Calculated properties

ZnXe7I8F56 in C2/m was studied in r²SCAN+rVV10, where its enthalpy of formation equals -1.5 eV/atom.

Experimentally, CoSc2 (I4/mcm) has a formation enthalpy of -80.2 kJ/mol (give or take 0.02, by direct synthesis calorimetry). Within r2SCAN, CoSc2 in I4/mmm (without spin polarization) is found to have an enthalpy of formation of -0.1 eV/atom.

Within r2SCAN, CeRu3B2 in P6/mmm is found to have an enthalpy of formation of -0.5 eV/atom.

Co12Si18H in Amm2 (without spin polarization) was studied in r2SCAN, where its enthalpy of formation equals -0.3 eV/atom.

RhCa16Si7O32 in Cm was studied in r2SCAN, where its enthalpy of formation equals -3.2 eV/atom.

Within r2SCAN, BeZn3Se4 in I-42m is found to have an enthalpy of formation of -0.9 eV/atom.

Within r2SCAN, Ga2NiY in Cmcm is found to have an enthalpy of formation of -0.7 eV/atom.

barium orthogermanate in Pna2_1 was studied in r2SCAN, where its enthalpy of formation equals -2.7 eV/atom.

Within HSE06+D3, ScYSrTe4 in P2/m is found to have an enthalpy of formation of -1.7 eV/atom.

Within r²SCAN+rVV10, In2SeS in Pmn21 is found to have an enthalpy of formation of -0.7 eV/atom.

BiGa16Co47 in Fmm2 was studied in r2SCAN, where its enthalpy of formation equals 0.0 eV/atom.

Within r2SCAN, AgPS in Pbcn is found to have an enthalpy of formation of -0.2 eV/atom.

W5Y36SbO72 in P-1 was studied in r2SCAN, where its enthalpy of formation equals -3.6 eV/atom.

Within r²SCANh, Ti8Ca8Te7SO48 in P312 is found to have an enthalpy of formation of -2.4 eV/atom.

AsS2 in C2 was studied in optB86b-vdW, where its enthalpy of formation equals -0.1 eV/atom.

Within r2SCAN, L12 AuAg3 is found to have an enthalpy of formation of -0.1 eV/atom.

Within r²SCAN+rVV10, ZnAuTi6 in Pm-3 is found to have an enthalpy of formation of -0.3 eV/atom.

MoIn7Hg16Ag8Se32 in P1 was studied in r²SCAN+rVV10, where its enthalpy of formation equals -0.3 eV/atom.

Cd2HgTe3 in Cc was studied in r²SCAN+rVV10, where its enthalpy of formation equals -0.4 eV/atom.

HgBaNa2Sb2 in Pmc2_1 was studied in r²SCAN+rVV10, where its enthalpy of formation equals -0.7 eV/atom.

PbSb4Te7 in P-3m1 was studied in vdW-DF3-opt2, where its enthalpy of formation equals -0.2 eV/atom.

TlGaTe2 in I4/mcm was studied in r²SCANh, where its enthalpy of formation equals -0.5 eV/atom.

ScFe2SiC in Cmcm was studied in r2SCAN, where its enthalpy of formation equals -0.4 eV/atom.

Within HSE06+D3, Sn2Cd2As3P in C2 is found to have an enthalpy of formation of -0.1 eV/atom.

Cd7Cu16PbSi8S32 in Cm was studied in HSE06, where its enthalpy of formation equals -0.6 eV/atom.

Sn3Ni12Sc in P4/mmm was studied in r2SCAN, where its enthalpy of formation equals -0.2 eV/atom.

Experimentally, Al4Ba (I4/mmm) has a formation enthalpy of -28 kcal/mol (298 K). Al4Ba in I4/mmm was studied in PBEsol, where its enthalpy of formation equals -0.2 eV/atom.

Within r2SCAN, TiZrHf6 in P-6m2 is found to have an enthalpy of formation of 0.0 eV/atom.

Within r²SCAN+rVV10, In6Ba4O13 in Iba2 is found to have an enthalpy of formation of -2.3 eV/atom.

Within r2SCAN, NpSm6O12 in R-3 is found to have an enthalpy of formation of -3.7 eV/atom.

Er2(SeO3)3 in P-1 was studied in r2SCAN, where its enthalpy of formation equals -2.1 eV/atom.

orthorhombic Sr2Ge in Pnma was studied in HSE06, where its enthalpy of formation equals -0.6 eV/atom.